DFT results

| crystal | symmetry | system | theory | remark | cell volume per atom [Å³/atom] | expt. |
|---|---|---|---|---|---|---|
| Nb₂SrCaO₆ | #123 | - | MACE-MPA-0 (machine-learned potential) | - | 13 | - |
| MgReSbBi | #139 | under 3 GPa | DFT (PBEsol) | - | 21 | - |
| Sc₃Si₂N₃O₄ | #119 | - | r2SCAN meta-GGA | - | 9 | - |
| Ge₃S₂Se | #164 | - | r2SCAN meta-GGA | - | 20 | - |
| W₃TiCN₃ | #156 | - | DFT (PBE) | - | 10 | - |
| rutile HfO₂ | - | - | DFT (PBEsol) | - | 12 | HfO2 (P21/c): volume 11.53 Å³/atom (diffraction) |
| Al₂Sc₃N₅ | #166 | -3% biaxial strain parallel to (0001) | DFT (PBE) | - | 10 | - |
| In₂CuAsS₂ | #119 | - | PBE+D3(BJ) | - | 24 | - |
| BiLi₃ | #194 | - | DFT (PBEsol) | - | 21 | - |
| Ga₂S₂Se | #44 | +2.4% biaxial strain parallel to (100) | PET-MAD-S 1.6 (machine-learned potential) | - | 24 | - |
| WTiO₅ | #38 | -1.5% biaxial strain parallel to (010) | MACE-MPA-0 (machine-learned potential) | doubtful | 13 | - |
| TiHf₂ZrS₈ | #21 | +3% [001] uniaxial strain | DFT (PBE) | - | 23 | - |
| SnGe₇ | #146 | +1.2% biaxial strain parallel to (0001) | GFN1-xTB (tight binding) | - | 23 | - |
| Pb2ZrHfO6 | R3m | - | r2SCAN meta-GGA | - | 14 | - |
| NbMn2Al | Fm-3m | +0.5% biaxial strain in the (001) plane | DFT (PBE) | - | 14 | - |
| Hf4C3N | R-3m | - | PET-OMat-S (machine-learned potential) | - | 12 | - |